{"compound": "Nb5MoN6", "space_group": "Amm2", "method": "rev-vdW-DF2", "DOS within ~0.4 eV of EF [states/eV per atom]": 0.222}
{"compound": "SnGe2Se3", "space_group": "C2/m, monoclinic", "system": "+2.25% biaxial (010) strain at constant perpendicular cell length", "method": "DFT (PBE)", "average nearest-neighbor distance [angstrom]": 2.815, "minimum first-shell distance around Sn [angstrom]": 2.879, "longest Sn–X distance (X = first-shell neighbor) [angstrom]": 3.232}
{"compound": "PdIn", "space_group": "Pm-3m, cubic", "method": "DFT (PBEsol)", "lattice parameter a [angstrom]": 3.248, "mass density [g/cc]": 10.72, "average nearest-neighbor distance [angstrom]": 2.813, "measured": "a = 3.22 Å (CsCl type)"}
{"compound": "NiCu2Al", "space_group": "Cmmm, orthorhombic", "method": "DFT (PBE)", "longest Al–X distance (X = first-shell neighbor) [angstrom]": 2.716}
{"compound": "InGa5N6", "space_group": "R3, rhombohedral", "system": "+1.6% biaxial (11-20) strain at constant perpendicular cell length", "method": "DFT (PBE)", "harmonic average of the effective mass of holes over crystal directions [mₑ]": 0.292, "strain energy [meV atom⁻¹]": 7.142, "avg. in-plane stress (+ = tension) [GPa]": 5.734}
{"compound": "ScBi3O6", "space_group": "R3, rhombohedral", "method": "MACE-MPA-0+D3(BJ) (machine-learned potential)", "shear modulus (VRH average) [GPa]": 25.14, "Young's modulus (Voigt–Reuss–Hill average) [GPa]": 69.45, "c11 [GPa]": 163.2, "c12 [GPa]": 123.3, "c13 [GPa]": 65.64, "c33 [GPa]": 101.8}
{"compound": "IrCo3Si4", "space_group": "R3, rhombohedral", "method": "DFT-LDA", "atomic volume [Å³/atom]": 11}
{"compound": "Ni2SSe", "space_group": "P3m1, trigonal", "method": "WC", "DOS within ~0.2 eV of EF [states/eV per atom]": 0.835, "average Fermi velocity [10⁵ m/s]": 4.041}
{"compound": "AlSc2Ga3N6", "space_group": "P3m1, trigonal", "method": "vdW-DF2", "computed electronic band gap [eV]": 1.4}
{"compound": "CSnO4", "space_group": "P21, monoclinic", "method": "DFT (PBE)", "mass density [g/cc]": 4.513, "average nearest-neighbor distance [angstrom]": 1.594, "lattice parameter a [angstrom]": 4.973, "length of lattice vector b [angstrom]": 4.089, "c-axis length [angstrom]": 7.049, "lattice angle β of the conventional cell [degrees]": 90.95}
{"compound": "orthorhombic tridymite (SiO2)", "space_group": "C2221", "system": "-0.75% biaxial strain in the (001) plane", "method": "MACE-MPA-0 (machine-learned potential)", "atomic volume [Å³/atom]": 16, "measured": "unstrained SiO2 (C2221): volume = 15.08 Å³/atom (diffraction)"}
{"compound": "Be4TeO7", "space_group": "F-43m", "system": "at 12 GPa", "method": "DFT (PBEsol)", "atomic volume [Å³/atom]": 9, "measured": "Be4TeO7 (F-43m) at ambient pressure: volume = 9.06 Å³/atom (diffraction)"}
{"compound": "NiBr2", "space_group": "R-3m, rhombohedral", "method": "rev-vdW-DF2", "c44 [GPa]": 6.01, "maximum site-projected spin moment [Bohr magnetons]": 1.346, "νH": 0.272, "measured": "ordered moment = 2 μB (CdCl2 type, for Ni)"}
{"compound": "AgBSi", "space_group": "P63/mmc, hexagonal", "method": "DFT-LDA", "DOS within ~0.2 eV of EF [states/eV per atom]": 0.147}
{"compound": "Nb3Co3SnGeSi2", "space_group": "Pm, monoclinic", "method": "DFT-LDA", "DOS within ~0.2 eV of EF [states/eV per atom]": 0.831}
{"compound": "Ca2CoGa3", "space_group": "Fmmm, orthorhombic", "method": "DFT (PBE)", "maximum site-projected spin moment [Bohr magnetons]": 0.480}
{"compound": "spinel ZnGa2O4", "method": "HSE06@PBE", "computed electronic band gap [eV]": 4.0}
{"compound": "LiCoRhF6", "space_group": "P42nm, tetragonal", "method": "PBE+U", "net magnetic moment μ [μB per atom]": 0.3}
{"compound": "GeTe", "space_group": "Cmcm, orthorhombic", "method": "GLLB-SC", "computed electronic band gap [eV]": 0.7, "measured": "GeTe (amorphous): optical gap = 0.7 eV (amorphous)"}
{"compound": "Ni3Ga4", "space_group": "C2/m", "method": "DFT-LDA", "DOS within ~0.2 eV of EF [states/eV per atom]": 0.459}
{"compound": "Sn3SiO8", "space_group": "P3m1, trigonal", "method": "DFT (PBE)", "electron effective mass m* [mₑ]": 0.35}
{"compound": "ZrNiSi2", "space_group": "P4/mmm, tetragonal", "method": "PET-OMat-S (machine-learned potential)", "c44 [GPa]": 63.59, "νH": 0.314, "longitudinal acoustic velocity (polycrystalline average) [km s⁻¹]": 5.879, "polycrystalline transverse sound velocity [km s⁻¹]": 3.062, "Debye temperature derived from elastic moduli [K]": 417.8}
{"compound": "Ta3NbC4", "space_group": "C2/m", "system": "+1.6% uniaxial strain along [010], other dimensions held", "method": "r2SCAN meta-GGA", "DOS within ~0.2 eV of EF [states/eV per atom]": 0.332, "strain energy [meV atom⁻¹]": 5.283, "uniaxial stress (tension positive) [GPa]": 9.478}
{"compound": "Pd3Ga2Sb2", "space_group": "C2/m", "method": "PET-OMat-S (machine-learned potential)", "shear modulus (VRH average) [GPa]": 25.11, "Young's modulus (Voigt–Reuss–Hill average) [GPa]": 68.97}